Computed values

YScGaN3 (space group Pm) (on the lattice of YScAlN3) was studied in r2SCAN, where its hole effective mass (harmonic mean over directions) equals 0.598 m0.
In the lab, unstrained NaBr (Fm-3m) shows a volume of 26.65 Å³/atom (305 K, diffraction). Within PBE+D3(BJ), rock salt sodium bromide (space group Fm-3m) (+2.4% (001) biaxial strain) is found to have a mean atomic volume of 27 A^3/atom.
Within r2SCAN+rVV10, Mo₂WTaSi₈ (space group Cmm2) (1.5 GPa) is found to have a density of states within about 0.4 eV of the Fermi energy of 0.221 states/eV per atom.
AgTaO₃ (silver tantalate) (space group Cmcm) was studied in HSE06, where its calculated minimum direct band gap equals 3.454 eV.
Within LDA, ordered Ge₀.₇₅Si₀.₂₅ (space group P-6m2) (+3% [0001] uniaxial strain, lateral dimensions fixed) is found to have a lowest optical phonon frequency at Γ (imaginary shown as negative) of 53.35 1/cm.
ordered Si₀.₅Ge₀.₅ (space group P2₁/m) (-2.4% (001) biaxial strain) was studied in PBE, where its mean atomic volume equals 21 A^3/atom.
Within PET-MAD-S 1.6 (machine-learned potential), ordered PbS₀.₅Se₀.₅ (space group R-3m) (-1.5% (0001) biaxial strain) is found to have a mean atomic volume of 28 A^3/atom.
Ga3ScAl2N6 (space group P31m) (+1% biaxial strain in the (0001) plane) was studied in PBEsol, where its mean atomic volume equals 12 A^3/atom.
In the lab, AuSn2 (Pbca) shows a volume of 23.72 Å³/atom (diffraction). Within PBEsol, AuSn2 (space group I4/mmm) is found to have a mean atomic volume of 23 A^3/atom.
ordered Ge₀.₂₅Si₀.₇₅O₂ (space group C2/m) (+1% (001) biaxial strain) was studied in PBE, where its electron effective mass equals 0.41 m0.
Within LDA, LiNaSe (space group F-43m) (-0.75% (001) biaxial strain) is found to have an electron effective mass of 0.25 m0.
Within PBEsol, AlBNSb (space group Pmm2) is found to have a density of states within about 0.2 eV of the Fermi energy of 0.264 states/eV per atom and an avg. Fermi velocity vF of 6.933 10⁵ m/s.